DFT results

We ran PBE+D3 on a neutral Mg interstitial (Mg(i)) in ordered Mg0.25Zn0.75O in P3m1 (supercell size: 32 atoms, reference: pure elements) (remark: doubtful: it includes the strain energy of another functional's geometry) and found that its formation enthalpy is 2.29 eV.
We ran LDA on a 2D form of Sc2SeTe2 in R-3m (2-layer-thick film) and found that its work function is 5.39 eV.
When Sn2Ni3Cu2 (0 0 1) in C2/m (4.8 Å thick) is calculated with LDA, the work function is 4.34 eV.
We ran SevenNet-l3i5 (machine-learned potential) on pyrite-type PdSe2 and found that its average volume per atom is 20.5 Å^3/atom. Measurements on PdSe2 (Pbca) find a volume of 21.20 Å³/atom (diffraction).
When a Zr dopant on a Nb site (Zr(Nb)) in lithium niobite (NbLiO2) (biaxial ε∥ = +1% on (0001), doping level 1/8) is calculated with PBE, the lattice parameter along the a axis is 2.948 Å, the lattice constant c is 10.49 Å, the mean dopant–neighbour distance over the 6 closest atoms is 2.186 Å and the relative change in volume per atom is 0.049 %.
When CoMo2S4 (0 0 1) in C2/m (5.4 Å thick) is calculated with PBE, the work function is 5.08 eV.
When a 2D form of TiZrHfSe6 in Cm (1L nanosheet) is calculated with PBE+D3(BJ), the energy of cleavage is 0.47 J/m2.
We ran PET-OMat-S (machine-learned potential) on ordered GeS0.25Se0.25Te0.5 in Pm (remark: doubtful: it includes the strain energy of another functional's geometry) and found that its E_form is -0.13 eV per atom.
When ordered W0.5Mo0.5S2 in P-6m2 is calculated with LDA, the theoretical maximum gap around the Fermi energy is 0.732 eV and the theoretical electronic gap between occupied and empty levels is 0.732 eV. Experiment gives W0.5Mo0.5S2 (alloy, P63/mmc) a band gap of 1.4 eV (photoluminescence at ambient conditions).
We ran PBEsol on δ′-Ti2N in I41/amd and found that its lattice parameter along the a axis is 4.112 Å, its lattice constant c is 8.780 Å, its crystal density is 4.909 g/cm3, its mean distance to the closest neighbouring atom is 2.034 Å and its shortest interatomic distance is 2.034 Å. In the lab, Ti2N (I41/amd) shows a = 4.149, c = 8.786 Å (δ). In the lab, Ti2N (P42/mnm) shows a density of 4.91 g/cm³ (X-ray density).
When Sb substituting for Si (3-fold site) in Si2CGe in R3m (12.5% Sb) is calculated with PBEsol, the density of states within about 0.4 eV of the Fermi energy is 0.212 states/eV per atom.
When a neutral Se interstitial in Cd3HgS3Se in P3m1 (32-atom cell) is calculated with r2SCAN, the maximum host-atom displacement Δr_max is 1.258 Å.
We ran PBE+D3(BJ) on a sheet of PtS2 in P-3m1 (1 layer) and found that its energy of cleavage is 0.57 J/m2.
When a S dopant on a N site (S(N)) (site 3 of 4) in ordered W0.5Mo0.5N in P3m1 (25% S-doped, under -1.6% (0001) epitaxial strain) is calculated with revPBE, the density of states within about 0.4 eV of the Fermi energy is 0.535 states/eV per atom.
When Ta substituting for Mo (next to 6 Mo and 2 W) in WMo3 in Immm (6.67% Ta) is calculated with PBEsol, the density of states within about 0.4 eV of the Fermi energy is 0.553 states/eV per atom.
We ran PBEsol on AlGaCdTe4 in C2 and found that its theoretical band gap Eg is 1.32 eV.